Simulation summary

Q: What does r2SCAN give for Sc3Hf8Cu8 (space group I4/mmm, no. 139)?
A: The density is 10.24 g/cm³, the energy above competing phases is 23 meV/atom, the cohesive energy is 5.12 eV/atom and the states at Fermi level is 0.82 per eV per atom.

Task: estimate the r2SCAN result for RbKAu5 (space group R-3m).
Answer: net moment 0.00 μB/atom

Q: What does r2SCAN give for LaMgSi (space group Pnma, no. 62)?
A: The net moment is 0.00 μB/atom.

Q: What does HSEsol give for CsGaSe2 (space group I-4m2, no. 119)?
A: The calculated least direct gap is 2.10 eV and the density is 5.25 g/cm³.

Task: estimate the r2SCAN+U result for ferrous orthophosphate (space group P2_1/c, no. 14).
Answer: volume 12.9 Å³/atom
Measurements on it find a volume of 11.52 Å³/atom (60 K, diffraction).

Q: What does r2SCAN give for KO2 (space group C2/c)?
A: The calculated least direct gap is 1.07 eV.

Task: estimate the a test of r2SCAN+U's magnetic order (no splitting calculated) result for CsCuFeF6 (space group C2/c, no. 15).
Answer: mean altermagnetic splitting in HSE06 0.000 eV

Task: estimate the r2SCAN result for Ni2MnTeO6 (space group R3, no. 146).
Answer: density 6.12 g/cm³ and cohesive energy 4.52 eV/atom

Task: estimate the r2SCAN result for Sc3Mg3NiSi2 (space group P-62m).
Answer: net moment 0.00 μB/atom

Q: What does r2SCAN give for K3FeO3 (space group C2/m)?
A: The density is 2.96 g/cm³, the energy above competing phases is 11 meV/atom and the cohesive energy is 3.87 eV/atom.

Q: What does r2SCAN+U give for KFe2F6 (space group P4/nmm)?
A: The density is 3.41 g/cm³ and the energy above competing phases is 8 meV/atom.

Task: estimate the r2SCAN result for YRu3Si2 (space group P6/mmm, no. 191).
Answer: energy of formation -0.69 eV/atom